- 1T-stannic selenide, two-dimensional structure, N = 2 layers: HSE06@PBE calculated band gap E$_{g}$ 1.2 eV; vs experiment: bulk SnSe2 (1T layered hexagonal (trigonal), P-3m1): band gap = 1.0 eV (optical absorption)
- PbMgSSe (R3m): PET-OMat-S (machine-learned potential) formation enthalpy -0.9 eV per atom
- GaAlO3 (R3c), (11-20) surface, 4.9 Å film: HSE06@PBE E$_{vac}$ − E$_{CBM}$ 4.6 eV
- Al$_{2}$H$_{3}$P$_{3}$O$_{9}$ (P6$_{3}$/m): SevenNet-0 (machine-learned potential) formation enthalpy -2.1 eV per atom
- Cd$_{2}$As$_{3}$I (C2/c), (001) face, 11.7 Å thick layer: revPBE E$_{vac}$ − E$_{CBM}$ 4.6 eV
- RhMo (P$\bar{6}$m2), (11$\bar{2}$0) face, 4.1 Å thick layer: GGA-PBEsol average nearest-neighbor distance ⟨d$_{NN}$⟩ 2.531 Å, vertical distance between the film's topmost and bottommost nuclei 2.590 Å, min. internuclear distance 2.429 Å
- WGeSi (I4mm), (110) face, 11.6 Å thick layer: RPBE calculated band gap E$_{g}$ 0.0 eV
- Mn2SbBi (P-6m2), (11-20) surface, 4.2 Å film: WC (remark: doubtful: it includes the strain energy of another functional's geometry) surface energy σ 0.9 J m⁻²
- orthorhombic palladium monogermanide, (001) face, 12.4 Å thick layer: GGA-PBEsol surface energy σ 1.4 J m⁻²
- Sn$_{3}$TiS$_{7}$Se (Cm), $\mathrm{Al_{Sn}}$ (next to 6 S), 1 in every 6 substituted: SevenNet-l3i5 (machine-learned potential) substitutional energy -1.1 eV
- WMoN2 (P3m1), neutral Mo vacancy, under +1% of biaxial strain in the (0001) plane, 36-atom cell: GGA-PBE density of states N(E) averaged over approximately E$_{F}$ ± 0.4 eV 0.468 states/eV per atom
- AlGaN$_{2}$ (Pmn2$_{1}$), (100) face, 4.8 Å thick layer: HSE06@PBE E$_{vac}$ − E$_{CBM}$ 3.6 eV
- Al2PAs (Cm), neutral P interstitial, 36-atom cell: r²SCAN displacement d$_{max}$ of the most displaced host atom 0.484 Å
- In$_{2}$Li$_{2}$SeS$_{3}$ (C2): r²SCAN a-axis length 12.72 Å, lattice constant b 5.746 Å, cell length c 5.807 Å, conventional unit-cell parameter β 116.9 °
- AuCu3-type YSn3 (Pm-3m), Hf substituting for Y, 25% Hf: MS2 (remark: doubtful) density of states N(E) averaged over approximately E$_{F}$ ± 0.4 eV 0.521 states/eV per atom
- strontium dichloride (Pnnm), (010) face, 13.3 Å thick layer: GGA-PBEsol average nearest-neighbor distance ⟨d$_{NN}$⟩ 2.832 Å, vertical distance between the film's topmost and bottommost nuclei 12.21 Å, min. internuclear distance 2.788 Å
- AgTeSe$_{2}$ (I4/mmm): GGA-PBEsol (remark: doubtful: the cell and its end members may not have kept one structure) formation energy referenced to the Im$\bar{3}$m phases of AgTe$_{3}$ and AgSe$_{3}$ -19.17 meV/atom
- In$_{4}$Ga$_{4}$As$_{4}$Bi$_{3}$Sb (R3m): GGA-PBEsol (remark: doubtful) elastic stiffness coefficient c$_{44}$ 21.03 GPa, Poisson's ratio (Voigt–Reuss–Hill average) 0.365, longitudinal sound velocity v$_{l}$ (polycrystalline) 3.297 km/s, polycrystalline transverse sound velocity 1.521 km/s, elastic-constant Debye temperature T$_{D}$ 165.1 K
- TiSi$_{2}$O$_{6}$ (C222), $\mathrm{N_{O}}$ (next to 2 Si), doped with 16.7% nitrogen: GGA-PBEsol total magnetization of the cell 1 μB, maximum local spin moment 0.481 μB
- zirconium(III) nitride (P6$_{3}$/mmc), (10$\bar{1}$0) face, 5.5 Å thick layer: MACE-MPA-0 (machine-learned potential) surface energy σ 2.0 J m⁻²
- MoWSi$_{4}$ (C2/m), (100) face, 8.1 Å thick layer: PET-OMAD-S (machine-learned potential) surface energy σ 2.5 J m⁻²
- SnSSe (P2/m), two-dimensional structure, layer number N = 1: PBEsol+D3 E$_{vac}$ − E$_{CBM}$ 5.2 eV
- GaInS$_{3}$ (R3c), (11$\bar{2}$0) face, 12.9 Å thick layer: PW91 (remark: doubtful: it includes the strain energy of another functional's geometry) surface energy σ 0.2 J m⁻²
- Al$_{6}$As$_{5}$P (P31m), (10$\bar{1}$0) face, 18.1 Å thick layer: r²SCAN+D3(BJ)-ATM ionization energy 5.6 eV